First-principles data

Ni7AuIn4 in P2/m; MACE-MPA-0 (machine-learned potential); V/N 14.5 A^3/atom
VNbC$_{2}$ in P$\bar{6}$m2, #187, -3% biaxial strain in the (0001) plane; MACE-MPA-0 (machine-learned potential); strain energy per atom 30.15 meV atom⁻¹; half-trace of the in-plane stress tensor (compression negative) -16.22 GPa
clinopyroxene CaMgSi$_{2}$O$_{6}$, +1% biaxial strain in the (001) plane; LDA; a-axis lattice constant 9.771 Å; b-axis length 8.857 Å; unit-cell edge length c 5.199 Å; crystallographic density D$_{x}$ 3.327 g cm⁻³; mean nearest-neighbor separation 1.729 Å; minimum distance from Ca to its nearest neighbors 2.311 Å; vs experiment: CaMgSi2O6 (C2/c): a = 9.752, b = 8.926, c = 5.248 Å (powder XRD, on the paper's own axes); unstrained CaMgSi2O6 (diopside, C2/c): density 3.29 g/cm³ (specific gravity)
ZrO$_{2}$ in Pca2$_{1}$, #29, +1% biaxial strain in the (100) plane; PBE (remark: doubtful); electron band mass 1.88 mₑ
ordered NbAs$_{0.5}$P$_{0.5}$ in Imm2, #44, -2.25% biaxial strain in the (001) plane, other dimensions held; PBEsol; near-Fermi-level density of states (DOS, window half-width ≈ 0.2 eV) 0.176 states/eV per atom; strain energy per atom 27.11 meV atom⁻¹; half-trace of the in-plane stress tensor (compression negative) -12.02 GPa
MgZn3O4 in P3m1, -2% uniaxial strain along [0001]; PBEsol (remark: doubtful: the differences between the cells may be largely numerical noise or rounding); m$_{h}$* (harmonic average over directions) 0.618 mₑ
CuInCl4 in P2/m; PBE+D3(BJ); electron band mass 0.56 mₑ
Ti4CrFe2Pt in R3m; SevenNet-0 (machine-learned potential); lowest optical phonon frequency at Γ (imaginary shown as negative) 65.48 cm^-1
layered LiCoO2 in R-3m; r2SCAN; V/N 7.9 A^3/atom; vs experiment: volume 8.06 Å³/atom (diffraction)
InB2N2Sb in P3m1; r2SCAN+D3(BJ); near-Fermi-level density of states (DOS, window half-width ≈ 0.2 eV) 0.122 states/eV per atom
ordered Sn$_{0.5}$Ge$_{0.5}$ in F$\bar{4}$3m, #216; PBE+D3(BJ); V/N 29.5 A^3/atom
Sr$_{2}$TiNbO$_{6}$ in I4/m, #87, +1.5% biaxial strain in the (001) plane; r2SCAN+rVV10; near-Fermi-level density of states (DOS, window half-width ≈ 0.2 eV) 0.218 states/eV per atom
HInO$_{2}$ in Pnnm, #58, on the lattice of HGaO2; r2SCAN; static dielectric constant ε$_{0}$ 12.4
ordered Hf$_{0.125}$Zr$_{0.5}$Ti$_{0.375}$Si in Pm, #6; PBE; near-Fermi-level density of states (DOS, window half-width ≈ 0.4 eV) 0.364 states/eV per atom
ordered Sn$_{0.25}$Ge$_{0.75}$O$_{2}$ in C2/m, #12, -1% uniaxial strain along [001]; HSE06@PBE; computed E$_{g}$^dir 3.432 eV
ordered Rb$_{0.5}$Na$_{3.5}$NiO$_{3}$ in C2/m, #12; r2SCAN; net magnetic moment μ 0.00 μB per atom
SnGeSiN$_{4}$ in Pm, #6; SevenNet-l3i5 (machine-learned potential); G$_{VRH}$ 57.03 GPa; polycrystalline Young's modulus (Hill) 147.5 GPa
RhNi4 in R-3m; PET-OMat-S (machine-learned potential); G$_{VRH}$ 101.7 GPa; polycrystalline Young's modulus (Hill) 262.6 GPa; C$_{11}$ 367.9 GPa; C$_{12}$ 146.9 GPa; C$_{13}$ 117.2 GPa; C$_{33}$ 384.4 GPa
AsBa<sub>2</sub>Br<sub>2</sub>Cs in P-6m2, (0001)-plane biaxial strain: -1.5%; PET-OMAD-S+D3(BJ) (machine-learned potential); V/N 37.0 A^3/atom
Ta$_{2}$NbWC$_{4}$ in P$\bar{6}$m2, #187; r2SCAN; near-Fermi-level density of states (DOS, window half-width ≈ 0.2 eV) 0.623 states/eV per atom
CdSnSbBi in R3m, #160, +1.5% biaxial strain in the (0001) plane; PBEsol; strain component in the direction normal to (0001) -1.298 %
CoCu in P63/mmc; PBEsol; lowest optical phonon frequency at Γ (imaginary shown as negative) 90.88 cm^-1
Ti$_{4}$W$_{3}$IrSi$_{8}$ in Pm, #6, +3% uniaxial strain along [010]; PBEsol; maximum distance from Ir to its first-shell neighbors 2.629 Å; average lateral strain -0.962 %
Rb$_{2}$Mn$_{2}$O$_{3}$ in I2$_{1}$3, #199; PBE+U; max. atomic spin moment m$_{s}$ 4.450 μ_B